Calculated properties

Formula; Space group; System; Method; Atomic volume [Å³/atom]; experimental value
TiTaW; #74; -; SevenNet-l3i5 (machine-learned potential); 17; -
wurtzite aluminum monophosphide; #186; at 2 GPa; PET-OMAD-S (machine-learned potential); 20; -
A15 Mo3Pt; #223; -; PET-OMAD-S (machine-learned potential); 15; volume = 15.50 Å³/atom (diffraction)
bismuth antimonide; #10; -; MACE-MPA-0 (machine-learned potential); 35; -
CsVI3; P63/mmc; spins alternating (10-10) planes; PBEsol; 37; CsVI3 (P63/mmc): volume = 38.72 Å³/atom (diffraction)
Zn8S7Se; #6; under uniaxial strain of -1.5% in the [010] direction; Stillinger-Weber (force field); 20; -
Al2PAs; #115; -; GFN1-xTB (tight binding); 21; -
anhydrous magnesium chloride; #136; (001) in-plane biaxial strain of +2%; PBE+D3; 23; unstrained MgCl2 (P-3m1): volume = 22.68 Å³/atom (diffraction)
GaAl2PAs2; P3m1; -0.5% uniaxial strain along [0001]; SevenNet-l3i5 (machine-learned potential); 22; -
MnHg2TeO6; P-1; -; PBE+U; 17; -
monostrontium ruthenate; #140; (001) in-plane biaxial strain of -1%; MACE-MPA-0 (machine-learned potential); 12; unstrained SrRuO3 (Pnma): volume = 12.08 Å³/atom (diffraction)
cobalt monoarsenide; #194; -; PET-OMat-S (machine-learned potential); 14; CoAs (Cmcm): volume = 13.43 Å³/atom (diffraction)
stannic sulfide; #194; -; PBE+D3(BJ); 22; -
B82 Ni2In; -; at 6 GPa; AM05; 13; Ni2In (P63/mmc) at ambient pressure: volume = 12.97 Å³/atom (diffraction)
Mo7CrN8; #25; (001) in-plane biaxial strain of +1.2%; PBEsol; 10; -
Ge5C; #156; -; GFN1-xTB (tight binding); 21; -
HfZrN2; C2/m; +1.5% uniaxial strain along [001]; PBE; 12; -
BAl3As4; #38; (100) in-plane biaxial strain of -1.5%; PET-OMat-S+D3(BJ) (machine-learned potential); 20; -
TiLuAl2O6; #123; -; SevenNet-0 (machine-learned potential); 10; -
L12 MnNi3; #221; -; SevenNet-l3i5 (machine-learned potential); 11; volume = 11.60 Å³/atom (diffraction)
B6N5As; #155; at 3 GPa; GFN1-xTB (tight binding); 9; -
NaLaHf2O6; #121; (110) in-plane biaxial strain of -2%; r²SCAN; 13; -
rock-salt stannous selenide; -; -; r²SCAN; 27; volume = 27.27 Å³/atom (diffraction)
Hf2PdPtGeSi; #25; -; PBE; 19; -
SnSiC2; #187; -; rev-vdW-DF2; 18; -
MgZrO3; Cm; -; SevenNet-0 (machine-learned potential); 12; -
In6As3SbP2; P31m; -; PBEsol; 28; -
HgMgTe2; #160; -; r2SCAN+D3(BJ)-ATM+SOC; 34; -
GeSi5; #51; under uniaxial strain of -1.6% in the [010] direction; PBE; 21; -
caesium dihydrogen arsenate; #11; under uniaxial strain of +0.5% in the [100] direction; PBE; 17; unstrained CsH2AsO4 (Fdd2): volume = 15.72 Å³/atom (diffraction)
TiWO5; #107; -; SevenNet-l3i5 (machine-learned potential); 18; -
KLaSn2O6; #123; (001) in-plane biaxial strain of +3%; SevenNet-l3i5 (machine-learned potential); 14; -